Computed values

bcc Mo, (001) biaxial strain, ε = +0.8% by PET-OMAD-S (machine-learned potential) => volume per atom 15 Å3/atom [lab value: unstrained Mo (Im-3m): volume 15.57 Å³/atom (diffraction)]
Ca2BiNbO6 (space group P4/mmm) by PBE (remark: doubtful) => D(E) averaged from about 0.2 eV below to about 0.2 eV above EF 0.144 states/eV per atom
MoCoNiSi6 (space group I4mm, tetragonal), (001) biaxial strain, ε = -1.5% by PBE => volume per atom 14 Å3/atom
SrAl4 (space group I4/mmm, tetragonal), under uniaxial strain of +3% in the [001] direction, other dimensions fixed by PBE => elastic strain energy 7.094 meV atom⁻¹, axial stress under uniaxial loading (tensile positive) 3.293 GPa